Simulation summary

Within r2SCAN, K$_4$Sc$_{14}$S$_{21}$ (C2/m, No. 12) is found to have a density of 2.81 g/cm³, an energy above competing phases of 9 meV/atom, a cohesive energy of 5.26 eV/atom and a states at Fermi level of 0.26 per eV per atom.

HfZr$_3$CN$_3$ (Pm$\bar{3}$m, No. 221) was studied in r2SCAN, where its density equals 8.62 g/cm³, its energy above competing phases equals 30 meV/atom, its cohesive energy equals 7.40 eV/atom and its states at Fermi level equals 0.29 per eV per atom.

A neutral V$_{\mathrm{Sb}}$ center in BaSb$_2$Te$_4$ (C2/m, No. 12) (Sb-rich regime) was studied in r²SCAN+rVV10, where its defect formation energy equals 1.7 eV.

The (310) surface of Cu2TeSe2 (C2) was studied in r²SCAN+rVV10, where its surface energy equals 0.4 J/m2.

Co$_5$MnAu$_6$O$_{12}$ (C2/m, No. 12) was studied in r²SCAN+U, where its shear modulus equals 59 GPa and its Young's modulus equals 160 GPa.

A (001)-oriented surface of tetragonal barium tetrafluorostannate was studied in r2SCAN, where its ionization energy equals 5.9 eV.

TlTaO$_3$ (Pm$\bar{3}$m, No. 221) was studied in r²SCAN+rVV10, where its density equals 10.97 g/cm³ and its cohesive energy equals 6.29 eV/atom.

Within r²SCAN+rVV10, the (102) surface of CdBe3Te4 (I-42m) is found to have an ionization energy of 5.5 eV.

Within HSE06, CaMgPCl (P6$_3$mc, No. 186) is found to have an energy of formation of -1.6 eV/atom.

Within LDA, CsTa3Si6N12 (P-62m) (compare: mixture) is found to have a volume in LDA of 12.63 Å³ per atom, a formation energy in LDA of -1.400 eV per atom and a largest moment on an atom in LDA of 0.00 μB.

MgSnGeO$_4$ (Pnma, No. 62) was studied in PBEsol, where its net moment equals 0.0 μB/atom.

Si$_9$O$_{17}$ (P3$_1$, No. 144) was studied in r2SCAN, where its holes' least distance to the next band, among the states near their edge equals 2.68 eV, its hole mass in the lightest direction equals 0.58 mₑ, its distance from the holes' edge to the other spin's equals 0.00 eV and its holes' distance to the next band at their edge equals 2.82 eV.

Ca$_3$Hf$_2$O$_7$ (Cmc2$_1$, No. 36) was studied in HSEsol, where its volume equals 13 Å³/atom.

Within r²SCAN+rVV10, Sc$_3$Zr$_5$N$_8$ (R$\bar{3}$m, No. 166) is found to have a theoretical band gap of 0.0 eV.

A (102)-oriented surface of LaTiN$_2$ (P4/nmm, No. 129) was studied in PBEsol, where its work function equals 3.6 eV.

InAl$_3$BN$_5$ (P2$_1$, No. 4) was studied in HSE06, where its theoretical band gap equals 4.5 eV.

Ba3Ag2Sc2O5Te2 (I4/mmm) (element: O) was studied in r2SCAN, where its energy of a vacancy of O in a face equals 6.34 eV.

Within r2SCAN, Ga$_2$Al$_7$ (P$\bar{3}$m1, No. 164) is found to have a net moment of 0.0 μB/atom.

Within r2SCAN, cubic Ta$_2$N$_3$ is found to have a bulk modulus of 288 GPa. In the lab, Ta2N3 (Pnma) shows a bulk modulus of 319 GPa (powder, experimental bulk modulus from cited work).

Within r²SCAN+rVV10, beta-InSe (P63/mmc) is found to have a volume of 29 Å³/atom.

Within r²SCAN+U+rVV10, a (121)-oriented surface of CuReO$_4$ (copper(I) perrhenate) (Cmcm, No. 63) is found to have a surface energy of 0.5 J/m2.

EuAg$_3$MgIr$_3$(SO$_4$)$_8$ (C2/m, No. 12) was studied in r2SCAN, where its bulk modulus equals 62 GPa.

AgPS$_3$ (C2/m, No. 12) was studied in r²SCAN+rVV10, where its volume equals 21 Å³/atom. When AgPS3 (C2/m) is measured, the volume is 21.13 Å³/atom (diffraction).

Cd$_2$In$_2$Se$_5$ (R3m, No. 160) was studied in r²SCAN+rVV10, where its density equals 5.67 g/cm³, its energy above competing phases equals 42 meV/atom and its cohesive energy equals 3.06 eV/atom.